At the HSE06 hybrid DFT level, Al₃Pt₄Ti (#139) (at the lattice parameters of TiRu₄Al₃) shows a mean density of states in a window of roughly ±0.2 eV centred on EF of 0.291 states/eV per atom.
At the PBEsol+SOC level, Ti3WNi2 (P4/mmm) (on the lattice of Ti3WIr2) shows a mean density of states in a window of roughly ±0.2 eV centred on EF of 1.228 states/eV per atom.
At the HSE06+D3(BJ) level, Lu₅N₄ (#166) (at the lattice parameters of Sc₅N₄) shows a mean density of states in a window of roughly ±0.2 eV centred on EF of 0.207 states/eV per atom.
According to HSE06+D3(BJ), TaBSe (R-3m) has a mean density of states in a window of roughly ±0.2 eV centred on EF of 0.156 states/eV per atom, a G_Hill of 81.99 GPa, an isotropic Young's modulus in the Voigt–Reuss–Hill (VRH) scheme of 195.1 GPa, an elastic modulus C11 of 331.4 GPa, an elastic modulus C12 of 64.21 GPa and an elastic modulus C13 of 25.40 GPa.
At the r2SCAN meta-GGA level, Al₃NiRu₂ (#164) ((0001) in-plane biaxial strain of +4.5%) shows a mean density of states in a window of roughly ±0.2 eV centred on EF of 0.235 states/eV per atom, an energy difference ΔE with respect to the unstrained lattice of 64.42 meV per atom and an average in-plane stress (tensile positive) of 16.74 GPa.
According to r2SCAN+SOC, yttrium disilicide (#12) has a mean density of states in a window of roughly ±0.2 eV centred on EF of 0.344 states/eV per atom.
According to BEEF-vdW, InSc₂Mg (#123) has a mean density of states in a window of roughly ±0.2 eV centred on EF of 0.921 states/eV per atom and a Fermi velocity averaged over the Fermi surface of 2.604 10⁵ m/s.
According to HSE06 hybrid DFT, AuCu4In (F-43m) has a mean density of states in a window of roughly ±0.2 eV centred on EF of 0.336 states/eV per atom.
At the r2SCAN meta-GGA level, MgPdGa (P-6m2) shows a mean density of states in a window of roughly ±0.2 eV centred on EF of 0.262 states/eV per atom, a Fermi velocity averaged over the Fermi surface of 9.564 10⁵ m/s, an intraband plasma frequency ωp (isotropic average) of 6.505 eV, an intraband plasma frequency ωp (E ∥ ab) of 7.187 eV, a Drude plasma frequency for light polarized along c of 4.862 eV and a product of resistivity and electron mean free path, averaged over directions of 12.21 10⁻¹⁶ Ω m².
At the HSE06 hybrid DFT level, L12 Rh₃Ta (uniaxially strained by -2.4% along [110]) shows a mean density of states in a window of roughly ±0.2 eV centred on EF of 0.333 states/eV per atom, a Fermi velocity averaged over the Fermi surface of 7.071 10⁵ m/s, an energy difference ΔE with respect to the unstrained lattice of 12.90 meV per atom and a uniaxial stress (+ tensile, − compressive) of -12.40 GPa.
At the MS-PBEl level, NbTi3N4 (Pmmm) (on the lattice of HfTi3N4) shows a mean density of states in a window of roughly ±0.2 eV centred on EF of 0.408 states/eV per atom.
At the r2SCAN meta-GGA level, InBi (P4/nmm) (+0.8% biaxial strain in the (001) plane) (remark: doubtful: it relaxed to a cell whose proportions differ from the given one's by over 8%) shows a mean density of states in a window of roughly ±0.2 eV centred on EF of 0.261 states/eV per atom, a Fermi velocity averaged over the Fermi surface of 6.599 10⁵ m/s, an energy difference ΔE with respect to the unstrained lattice of 0.471 meV per atom and an average in-plane stress (tensile positive) of 0.270 GPa.
At the r2SCAN+SOC level, RhPt₂Mo₄Nb (#115) shows a mean density of states in a window of roughly ±0.2 eV centred on EF of 0.646 states/eV per atom.
According to DFT (PBEsol), RhGeO₄ (#65) has a mean density of states in a window of roughly ±0.2 eV centred on EF of 0.481 states/eV per atom, a G_Hill of 109.2 GPa, an isotropic Young's modulus in the Voigt–Reuss–Hill (VRH) scheme of 285.5 GPa, a Poisson's ratio (Voigt–Reuss–Hill average) of 0.307, a longitudinal wave velocity of the polycrystalline aggregate of 7.656 km/s and a S-wave velocity of the polycrystalline material of 4.042 km/s.
Experiment gives Mn3Ge (Pm-3m) an ordered moment of 0.87 μB (powder, for Mn, saturation magnetisation per Mn). According to r2SCAN meta-GGA, L12 Mn₃Ge has a mean density of states in a window of roughly ±0.2 eV centred on EF of 0.608 states/eV per atom, a Fermi velocity averaged over the Fermi surface of 2.879 10⁵ m/s, a spin polarization near the Fermi level of -42.84 % and a largest on-site spin moment of 3.242 Bohr magnetons.
At the r2SCAN+D3(BJ) level, Zn₃Ti₂Hf (#164) shows a mean density of states in a window of roughly ±0.2 eV centred on EF of 0.346 states/eV per atom.